1. antifluorite Li₂S, +2% biaxial strain in the (001) plane: DFT (LDA) theoretical smallest direct gap 3.951 eV
2. cinnabar HgTe (space group P3₁21): GW (G₀W₀@PBE) theoretical smallest direct gap 0.886 eV; vs experiment: HgTe (F-43m): band gap = 0.0 eV (300 K)
3. InKTe₂ (space group I4/mcm): DFT (LDA) theoretical smallest direct gap 1.001 eV
4. AlP (space group P63mc), at 10 GPa: PBE0@PBE theoretical smallest direct gap 4.253 eV; vs experiment: AlP (F-43m) at ambient pressure: smallest direct gap = 3.62 eV
5. I₄PbSn (space group R3̄m), +1.5% biaxial strain in the (0001) plane: hybrid DFT (HSE06) theoretical smallest direct gap 2.523 eV
6. Ga₄SSeTe₂ (space group Pm): PBE+SOC theoretical smallest direct gap 1.060 eV
7. wurtzite ZnO (space group P63mc), +1% uniaxial strain along [11-20]: PBE0@PBE theoretical smallest direct gap 3.268 eV; vs experiment: unstrained ZnO (P63mc): band gap = 3.35 eV (300 K)
8. GeSi3O8 (space group Pmmm), at 15 GPa: GW (G₀W₀@PBEsol) theoretical smallest direct gap 7.511 eV
9. Ge₃N₈Si₂Sn (space group Pm), +2.4% uniaxial strain along [100], other dimensions held: HSE06@PBE theoretical smallest direct gap 3.345 eV
10. Ge₉Si (space group R3m), -3.6% biaxial strain in the (0001) plane: hybrid DFT (HSE06) theoretical smallest direct gap 1.216 eV
11. sphalerite-type CdSe: DFT (r2SCAN) theoretical smallest direct gap 1.020 eV; vs experiment: band gap = 1.7 eV (sphalerite, 300 K, direct)
12. gamma-BrCu (space group F4̄3m), +3% biaxial strain in the (001) plane: hybrid DFT (HSE06) theoretical smallest direct gap 1.234 eV; vs experiment: unstrained BrCu (cubic, F-43m): band gap = 2.94 eV (293 K)
13. O₆Pb₂SnTi (space group I4/m): DFT-PBEsol theoretical smallest direct gap 2.332 eV
14. AuHO (space group Aem2), -0.8% biaxial strain in the (100) plane: r²SCAN+D3(BJ) theoretical smallest direct gap 0.647 eV
15. La₂O₇Zr₂ (space group Fd3̄m): SCAN theoretical smallest direct gap 4.417 eV
16. HfO₄Zr (space group P4̄m2): TPSS theoretical smallest direct gap 4.494 eV
17. zinc-blende CHf (space group F4̄3m): PBE0 (remark: doubtful: the step to a band edge, which was taken from another method's bands, may not hold here) theoretical smallest direct gap 1.654 eV
18. BrCaCsI₂ (space group Pmmm), -2% biaxial strain in the (001) plane: HSE06@PBE theoretical smallest direct gap 4.871 eV
19. AlGaInP₃ (space group Imm2), +2% biaxial strain in the (001) plane: DFT-PBE theoretical smallest direct gap 1.222 eV
20. K4CdP2 (space group R-3m), +1.6% uniaxial strain along [11-20]: DFT-PBEsol theoretical smallest direct gap 0.936 eV
21. Al₂Ga₃InP₆ (space group R3), +1% uniaxial strain along [1-100]: HSE06@PBE theoretical smallest direct gap 2.056 eV
22. alpha-N₄Si₃ (space group P31c), -2.4% uniaxial strain along [11-20]: HSE06@PBE theoretical smallest direct gap 6.247 eV; vs experiment: unstrained N4Si3 (P31c): optical gap = 5.6 eV (powder, diffuse reflectance edge)
23. O₃W (space group P4/nmm): DFT (r2SCAN) theoretical smallest direct gap 0.943 eV; vs experiment: O3W (P21/c): smallest direct gap = 3.5 eV (direct optical gap, photoelectrochemical)
24. Hf₂O₆SnSr (space group P4/mmm), at 6 GPa: LAK theoretical smallest direct gap 3.654 eV